Simulation summary

DFT (PBEsol) predicts that SrMgZn2Al2 (P-3m1) has a computed energy band gap of 0.0 eV.

MACE-MPA-0 (machine-learned potential) gives La3As2S (P-3m1, No. 164) an E_f of -1.8 eV per atom.

HSE06 hybrid DFT gives Rh2CdIn3 (Fmmm, No. 69) an E_f of -0.5 eV per atom.

r2SCAN meta-GGA gives Ti2CuPb (P4/mmm, No. 123) a cell volume per atom of 17 Å^3/atom.

HSE06 hybrid DFT gives ZrCoNiZn (F-43m) (+1% uniaxial strain along [111]) (remark: without LO-TO splitting) a highest phonon wavenumber at q = 0 (without LO–TO splitting) of 232 cm-1.

HSE06 hybrid DFT gives InTaO4 (Cmmm) a computed energy band gap of 4.1 eV.

BLYP predicts that Hf2PdN (R3m, No. 160) has an E_f of -1.1 eV per atom.

r2SCAN meta-GGA gives ordered GaP0.25As0.25Sb0.5 (R3m, No. 160) (at p = 3 GPa) a frequency of the lowest Γ-point optical mode (negative values denote imaginary frequencies) of 40.39 cm-1.

MACE-MPA-0 (machine-learned potential) predicts that ordered VNiGe0.5Si0.5 (P4mm, No. 99) has a c44 of 77.28 GPa, a Voigt-Reuss-Hill Poisson ratio ν_VRH of 0.313, an aggregate compressional wave velocity V_P of 6.280 km/s, an isotropic aggregate V_S of 3.278 km/s and an elastic Debye temperature θ_D of 470.4 K.

HSE06 hybrid DFT gives Be3Hg5S6Se2 (P3m1, No. 156) an E_f of -0.4 eV per atom.

PET-MAD-S 1.6+D3(BJ) (machine-learned potential) gives rhombohedral elemental selenium (R-3, No. 148) (at p = 8 GPa) a cell volume per atom of 21 Å^3/atom. As measured, Se (R-3) at ambient pressure has a volume of 27.51 Å³/atom (diffraction).

DFT (PBEsol) predicts that ZrIrCuIn (F-43m) (remark: without LO-TO splitting) has a highest phonon wavenumber at q = 0 (without LO–TO splitting) of 189 cm-1.

DFT (PBEsol) predicts that SnGeO4 (P-421m) has a frequency of the lowest Γ-point optical mode (negative values denote imaginary frequencies) of 117.7 cm-1, a mean κ_lat (T = 300 K) of 20.80 W/m·K, a κ_ph(300 K) perpendicular to the c axis of 17.77 W/m·K, a κ_ph ∥ c at 300 K of 26.86 W/m·K and a mean κ_lat of the monoisotopic crystal at T = 300 K of 21.61 W/m·K.

r2SCAN meta-GGA gives MgFeF6 (R-3, No. 148) a spin polarization around the Fermi energy of 100 % and a maximum local spin moment of 3.390 μ_B.

r2SCAN meta-GGA gives Nb2Si (I4/mcm, No. 140) (constrained to the Mo2Si lattice) a (ρλ)_c of 9.748 10⁻¹⁶ Ω m².

WC predicts that In2SnS (I-42d, No. 122) (remark: doubtful: it includes the strain energy of another functional's geometry) has an E_f of -0.2 eV per atom.